ordered Cd$_{0.2}$Zn$_{0.8}$S$_{0.2}$Se$_{0.8}$ [R3m], uniaxial strain ε = +0.75% along [0001]; PET-OMAD-S (machine-learned potential); atomic volume 22.9 Å³ per atom
WMo$_2$Si$_6$ [C222], uniaxial strain ε = -2.4% along [001]; GGA-PBEsol; atomic volume 13.1 Å³ per atom
Pb$_2$HgSn$_2$Te$_5$ [P4mm], under 4 GPa; GGA-PBEsol; atomic volume 28.1 Å³ per atom
zirconium(III) nitride (ZrN) [P6$_3$/mmc]; SevenNet-0 (machine-learned potential); atomic volume 12.7 Å³ per atom [expt.: ZrN (Fm-3m): volume = 11.99 Å³/atom (diffraction)]
rock-salt columbium carbide [Fm$\bar{3}$m], (111) plane strained biaxially by -1.5%; GGA-PBE; atomic volume 11.0 Å³ per atom [expt.: unstrained NbC (Fm-3m): volume = 11.16 Å³/atom (diffraction)]
Ni$_3$Sn$_2$Bi$_2$ [Cm], uniaxial strain ε = +1% along [100]; GGA-PBEsol; atomic volume 19.0 Å³ per atom
NaBiO2 [P4mm]; GGA-PBEsol; atomic volume 15.3 Å³ per atom [expt.: NaBiO2 (C2/c): volume = 15.60 Å³/atom (diffraction)]
ordered Hf$_{0.5}$Ti$_{0.5}$N [P$\bar{6}$m2]; GGA-PBE; atomic volume 10.7 Å³ per atom
InGaPAs [R3m]; GGA-PBEsol; atomic volume 24.0 Å³ per atom
ordered BaSc$_2$Hf$_{0.5}$Zr$_{0.5}$O$_6$ [Pm]; optB88-vdW; atomic volume 12.9 Å³ per atom
ordered CuIn$_{0.5}$Ga$_{0.5}$Se$_2$ [Fmm2]; MACE-MPA-0 (machine-learned potential); atomic volume 24.0 Å³ per atom
Mg$_2$Zn [I4/mmm]; PET-OMAD-S (machine-learned potential); atomic volume 19.0 Å³ per atom